Computed values

At the TASK level, NaBaAgSnTeS3 (P1) shows a harmonic mean of the directional hole effective masses of 1.075 m0. According to DFT-r2SCAN, Ga4PAsSb2 (Pmm2) has a volume of 25.0 Å3/atom. According to SOGGA11, Al6P5As (P-4m2) (remark: doubtful) has an ε_s of 11.2. According to WC, GeTe2 (Fdd2) has a volume of 34.9 Å3/atom. According to DFT-HSE06, ScZrRuAu (P4mm) (remark: doubtful: it includes the strain energy of another functional's geometry) has a ΔE_f of -0.76 eV/atom. According to rev-vdW-DF2, B2NP (P-4m2) (+1.6% biaxial strain in the (001) plane) has a harmonic mean of the directional hole effective masses of 0.301 m0. According to SevenNet-l3i5 (machine-learned potential), MnFeInGa (Pmmm) (-2% biaxial strain in the (010) plane) (remark: doubtful: it relaxed to a cell whose proportions differ from the given one's by over 8%) has a lowest optical phonon frequency at Γ (imaginary shown as negative) of 76.62 cm⁻¹. At the TM level, SrAuSi (P6_3/mmc) shows a density of states within about 0.2 eV of the Fermi energy of 0.707 states/eV per atom. At the HISS+SOC level, AgZr3 (P-6m2) shows a calculated band gap E_g of 0.00 eV. At the MACE-MPA-0 (machine-learned potential) level, Ba2Fe2Rh2As3P (C2) (remark: without LO-TO splitting) shows a highest-frequency Γ mode without LO–TO splitting of 326 cm⁻¹. According to DFT-PBEsol, Ga3Al3N5As (P3m1) has a lowest optical phonon frequency at Γ (imaginary shown as negative) of 47.78 cm⁻¹. According to DFT-PBEsol, Ni5AuSn6 (R-3) (-2.25% biaxial strain in the (0001) plane) has a lowest optical phonon frequency at Γ (imaginary shown as negative) of 64.38 cm⁻¹. At the HISS level, K2Na2HfTe4 (C222) shows a calculated minimum direct energy gap of 3.051 eV and a harmonic mean of the directional hole effective masses of 0.930 m0. At the MACE-MPA-0 (machine-learned potential) level, Fe2CoMn2Ni (P4mm) shows a polycrystalline shear modulus in the Voigt-Reuss-Hill approximation of 103.9 GPa, a Hill-averaged Young's modulus of 257.6 GPa, a stiffness matrix element C11 of 321.9 GPa, a stiffness matrix element C12 of 43.99 GPa, a stiffness matrix element C13 of 119.5 GPa and a stiffness matrix element C33 of 277.2 GPa. According to DFT-PBEsol, Cd5SnS4Te2 (P3m1) (on the lattice of Cd5ZnS4Te2) has a lowest optical phonon frequency at Γ (imaginary shown as negative) of -35.98 cm⁻¹. At the DFT-PBEsol level, Au2Ag5 (C2/m) (remark: without LO-TO splitting) shows a highest-frequency Γ mode without LO–TO splitting of 162 cm⁻¹. At the DFT (LDA) level, CsNa2As (R3m) (on the lattice of CsNa2P) shows a density of states within about 0.2 eV of the Fermi energy of 0.221 states/eV per atom and a Fermi-surface average of v_F of 1.364 10⁵ m/s. At the r²SCAN+D3(BJ) level, C2BiO3 (C2/m) (-0.8% biaxial strain in the (100) plane) shows a calculated minimum direct energy gap of 2.729 eV. At the AK13 level, Ca2SnGeSe4 (P2/m) shows a calculated band gap E_g of 1.83 eV. According to r²SCAN+D4, Mg2C (Fm-3m) (+1.5% biaxial strain in the (110) plane) has an ε_s of 15.8. According to OFR2, ZnTiO3 (Cmc2_1) has a harmonic mean of the directional hole effective masses of 1.946 m0. At the DD-RSH-CAM level, MgCaO2 (R-3m) shows a calculated minimum direct energy gap of 7.769 eV. According to r²SCAN+SOC, D022 TaNi3 (I4/mmm) (-1.2% biaxial strain in the (100) plane) has a volume of 11.9 Å3/atom. When unstrained TaNi3 (I4/mmm) is measured, the volume is 12.26 Å³/atom (diffraction). At the DD-PBE0 level, Sn2ZrS3Se3 (P3m1) (at 2 GPa) shows a calculated band gap E_g of 1.03 eV. According to DFT-r2SCAN, SrMgNiGa (R3m) has a ΔE_f of -0.24 eV/atom. At the DFT-HSE06 level, TaMoNiAl (F-43m) shows a volume of 14.6 Å3/atom. According to AM05, YAg2Ga2 (I4/mmm) has a density of states within about 0.2 eV of the Fermi energy of 0.536 states/eV per atom. At the DFT-HSE06 level, CuAuSn8 (C222) shows a lowest optical phonon frequency at Γ (imaginary shown as negative) of 33.00 cm⁻¹. According to evGW@r²SCAN, Sr3AsP (Pmmn) has a calculated band gap E_g of 1.41 eV. At the rev-vdW-DF2 level, Hf2ZnIn (P4/mmm) shows a density of states within about 0.2 eV of the Fermi energy of 0.820 states/eV per atom and a Fermi-surface average of v_F of 3.263 10⁵ m/s. At the GW (G0W0@r²SCAN) level, CdAgCl3 (P-31m) (on the lattice of MgAgCl3) shows a calculated minimum direct energy gap of 4.316 eV. According to PET-OMat-S (machine-learned potential), Mg2GaPN4 (Pmn2_1) has a bulk elastic modulus of 152 GPa.